Calculated properties

According to DFT (LDA), CdAsTe3 (space group C2/m, No. 12) has a calculated VBM–CBM gap of 0.00 eV.
According to DFT-PBE, a (0001) slab of aluminium phosphide (AlP) (space group R-3m, No. 166) (6.6 Å film) has an ionisation energy of 5.59 eV.
At the DFT-PBEsol level, a B dopant on a C site (site 3 of 3) in Hf3W3C5 (space group Cm, No. 8) (20% B) shows an average DOS within approximately ±0.4 eV of the Fermi level of 0.286 states/eV per atom.
According to DFT (LDA), a two-dimensional crystal of MoVTe4 (space group Pmma, No. 51) (1 layer) has an average DOS within approximately ±0.2 eV of the Fermi level of 0.686 states/eV per atom.
At the PET-OMat-S (machine-learned potential) level, neutral antisite Ga on the P sublattice (next to 1 Al and 3 Ga) in GaAlP2 (space group R3m, No. 160) (28-atom cell, from the pure elements) shows an E_f of 2.76 eV.
At the DFT-PBE level, a neutral Si monovacancy (next to 4 Si) in Si7C (space group P-43m, No. 215) (32-atom cell, Si-rich) shows an E_f of 2.01 eV.
According to DFT-PBE, a (11-20) slab of SrAl2Si2 (space group P-3m1, No. 164) (4.2 Å film) has a specific surface energy of 0.77 J/m2.
According to DFT-PBEsol, a (11-20) slab of β-molybdenum diboride (7.5 Å film) (remark: doubtful: it includes the strain energy of another functional's geometry) has a specific surface energy of 3.52 J/m2.
At the DFT-PBE level, a (100) slab of LaFePtSi2 (space group I-4m2, No. 119) (6.1 Å film) (remark: doubtful) shows a nearest-neighbor distance averaged over all atoms of 2.495 Å, a distance between the top and bottom atomic planes of the slab of 4.383 Å and a smallest interatomic separation of 2.279 Å.
At the HSE06@PBE level, a (010) slab of Al4As3F3 (space group Cm, No. 8) (4.0 Å film) shows an ionisation energy of 6.38 eV.
At the DFT-PBE level, a (100)-cut slab of zirconium oxide (ZrO2) (about 8 Å thick, with S for the outermost O) shows an ionisation energy of 6.53 eV.
According to DFT (LDA), a (10-10) slab of rubidium graphite (RbC8) (space group P6/mmm, No. 191) (12.9 Å film) has an E_vac − E_F of 3.33 eV.
At the DFT-PBE level, Mg2AlTaO6 (space group Fm-3m, No. 225) shows an electron effective mass of 0.30 m₀.
At the DFT-PBEsol level, a (110) slab of body-centered cubic potassium metal (11.2 Å film) (remark: doubtful: it includes the strain energy of another functional's geometry) shows a specific surface energy of 0.12 J/m2. Experimentally, K (bcc, Im-3m) has a mean surface energy of 0.149 J/m².
At the DFT-PBEsol level, NaMg4LaBi4 (space group P2/m, No. 10) shows a bulk modulus K of 36 GPa.
According to DFT-PBEsol, Ta2NbC3 (space group I4/mmm, No. 139) has an average DOS within approximately ±0.4 eV of the Fermi level of 0.306 states/eV per atom.
According to HSE06@PBE, a two-dimensional crystal of antimony(III) selenide (Sb2Se3) (space group Pnma, No. 62) (2 layers) has an ionisation energy of 5.24 eV. Experimentally, Sb2Se3 (orthorhombic, Pbnm setting, Pnma) has an ionisation energy of 5.13 eV ((100) face, XPS valence band edge and secondary electron cut-off).
At the DFT-PBE level, WVO4 (space group Pmn21) shows a heat of formation of -2.13 eV per atom.
According to DFT-PBEsol, a Ga dopant on a Ge site (site 2 of 4) in Ge3C (space group P-4m2, No. 115) (16.7% Ga) (remark: doubtful) has an average nearest-neighbor distance at the 4-coordinate dopant site of 2.100 Å and a change in cell volume per atom of 0.236 %.
At the DFT-HSE06 level, the (001) surface of Na2CuInP2 (space group P-4m2) (21.3 Å film) shows a calculated VBM–CBM gap of 0.80 eV.
According to DFT-PBEsol, a (11-20) slab of Ba2PCl (space group R-3m, No. 166) (4.6 Å film) has an ionisation energy of 2.99 eV.
At the PET-OMat-S (machine-learned potential) level, Ti2Pt6Si7Ge (space group Cm, No. 8) (middle pair) shows a pair interaction energy (negative = attractive) of 0.056 eV.
At the DFT-PBEsol level, a (100) slab of TiTaCo2Si2 (space group Pmn21, No. 31) (5.5 Å film) shows an E_vac − E_F of 4.61 eV.
According to PET-OMat-S (machine-learned potential), MnFe3 (space group R-3m) has a mean atomic volume of 11.2 Å³ per atom.
According to DFT-PBEsol, a B dopant on a C site in Si5C (space group I-4m2, No. 119) (1 in 5) (remark: doubtful) has an average DOS within approximately ±0.4 eV of the Fermi level of 0.148 states/eV per atom.
According to DFT-r2SCAN, the (001) surface of monoclinic NiP2 (space group C2/c) (7.3 Å film) has an E_vac − E_F of 5.21 eV.
According to r²SCAN+rVV10, a neutral Te monovacancy (next to 3 W) in WTaTe4 (space group P-6m2, No. 187) (24-atom cell, from the pure elements) (remark: doubtful: it includes the strain energy of another functional's geometry) has an E_f of 3.41 eV.
According to DFT-PBEsol, Te8S (space group C2) has a bulk modulus K of 33 GPa.
According to DFT-r2SCAN, a (010) slab of cadmium monoantimonide (CdSb) (space group Pbca, No. 61) (8.2 Å film) has a calculated E_g^dir of 1.164 eV.
According to WC, SrSn2Pb (space group P4/mmm, No. 123) (remark: doubtful: the cell and its end members may not have kept one structure) has a mixing energy relative to SrPb3 and SrSn3 in the Pm-3m structure of 4.125 meV/atom.
At the DFT-PBEsol level, the (110) surface of rock-salt BaTe (space group Fm-3m) (9.8 Å film) shows a conduction band minimum below the vacuum level of 2.58 eV. When BaTe (cubic, Fm-3m) is measured, the electron affinity is 1.43 eV (298 K).
At the DFT-PBEsol level, a neutral I monovacancy in a sheet of BaBrI (36-atom cell) shows a total spin magnetic moment of the cell of 1 μ_B and a maximum local spin moment of 0.025 μ_B.